Calculated properties

Ag$_{2}$LaSbTe$_{3}$S [Pm], on the lattice of Na2LaSbTe3S
functional: r²SCAN+D3(BJ)+SOC
calculated band gap E$_{g}$: 0.46 eV

Sn2Pb3Si3 [Amm2]
functional: PET-MAD-S 1.6 (machine-learned potential)
cell volume per atom: 31.3 Å3/atom

Sn$_{2}$Ge$_{5}$Te$_{7}$ [R-3m], +1% uniaxial strain along [0001]
functional: PET-OMAD-S (machine-learned potential)
strain energy: 0.368 meV/atom
σ (uniaxial, tension positive): 0.436 GPa

Sc$_{2}$O [P6$_{3}$mc]
functional: SCAN
remark: doubtful: it includes the strain energy of another functional's geometry
formation enthalpy: -2.12 eV/atom

B-Ta$_{2}$O$_{5}$, +2.25% uniaxial strain along [100], other dimensions held
functional: MACE-MPA-0 (machine-learned potential)
strain energy: 5.366 meV/atom
σ (uniaxial, tension positive): 6.074 GPa

Hf$_{2}$Ni$_{3}$Si$_{4}$ [P-3m1]
functional: r2SCAN
crystal density: 7.889 g/cm^3
nearest-neighbor distance averaged over all atoms: 2.329 angstrom
a: 3.825 angstrom
length of lattice vector c: 10.72 angstrom
average Hf-site bond length (3 nearest neighbors): 2.500 angstrom

CdZn$_{3}$SiO$_{6}$ [R3m]
functional: r2SCAN
cell volume per atom: 11.4 Å3/atom

Zr$_{2}$Pt$_{2}$GaAl [P-6m2], +2.25% shear strain between [1-100] and [0001]
functional: PBEsol
N(E) within ~0.2 eV of E$_{F}$: 0.539 states/eV per atom
strain energy: 0.978 meV/atom
stress in shear: 0.907 GPa

Cu2ZnGeS4 [Ama2]
functional: r2SCAN
cell volume per atom: 18.5 Å3/atom

As$_{3}$N$_{5}$ [C2/c]
functional: PET-MAD-S 1.6 (machine-learned potential)
cell volume per atom: 15.3 Å3/atom

COS [R3m], at 3 GPa
functional: rVV10
effective mass of electrons: 1.29 m_0

C$_{2}$H$_{6}$N$_{10}$S$_{2}$ [P-1], at 6 GPa
functional: PBEsol+D3(BJ)
cell volume per atom: 8.4 Å3/atom

VNbTaO6 [P42nm]
functional: WC
remark: not the ground state
net spin moment: 0.32 μB per atom

Nb3GaC2 [P63/mmc]
functional: SevenNet-0 (machine-learned potential)
formation enthalpy: -0.57 eV/atom

C$_{6}$H$_{6}$In$_{2}$F$_{2}$O$_{4}$ [P-1], at 0.5 GPa
functional: r²SCAN+D3(BJ)
a: 5.203 angstrom
lattice parameter b: 5.233 angstrom
length of lattice vector c: 7.934 angstrom
crystal density: 3.265 g/cm^3
nearest-neighbor distance averaged over all atoms: 1.227 angstrom
d$_{min}$(C–first shell): 1.084 angstrom

C6H3F3 [C2/c]
functional: r²SCAN+D3(BJ)
a: 7.861 angstrom
lattice parameter b: 10.86 angstrom
length of lattice vector c: 6.866 angstrom
crystal density: 1.756 g/cm^3
nearest-neighbor distance averaged over all atoms: 1.216 angstrom
∠(a, c) of the conventional cell: 121.5 degrees
observed: a = 7.424, b = 11.59, c = 7.047 Å (single crystal, 233 K, single-crystal X-ray diffraction, on the paper's own axes)

NbMoSi$_{2}$C$_{4}$ [P3m1]
functional: r2SCAN
formation enthalpy: 0.15 eV/atom

Hg$_{4}$SSe$_{2}$Te [R3m], +0.75% biaxial strain in the (10-10) plane
functional: Stillinger-Weber (force field)
strain energy: 0.730 meV/atom
mean biaxial stress (tension positive): 0.544 GPa

RuF2I2 [Cmmm]
functional: rVV10
remark: not the ground state
cell volume per atom: 21.4 Å3/atom

Na$_{2}$BaIrO$_{4}$ [I-4m2]
functional: PBEsol
net spin moment: 0.00 μB per atom

Hf3ZrO8 [P-4m2], -2% biaxial strain in the (110) plane
functional: PBEsol
a: 3.540 angstrom
length of lattice vector c: 10.08 angstrom
crystal density: 9.927 g/cm^3
nearest-neighbor distance averaged over all atoms: 2.063 angstrom
d$_{min}$(Zr–first shell): 2.071 angstrom
maximum first-shell bond length around zirconium: 2.071 angstrom

SrZn2Au2Al2 [R-3m]
functional: r2SCAN
K$_{0}$: 72 GPa

RbLiCuAs [P21/m], +3% biaxial strain in the (001) plane, other dimensions held
functional: DSH
calculated band gap E$_{g}$: 1.68 eV

Mn4WNb [P-3m1]
functional: MACE-MPA-0 (machine-learned potential)
C44: 67.20 GPa
Poisson's ratio (Hill): 0.343
v$_{L}$ (polycrystal): 5.361 km s⁻¹
polycrystalline shear wave velocity: 2.618 km s⁻¹
θ$_{D}$ from the mean sound velocity: 374.0 K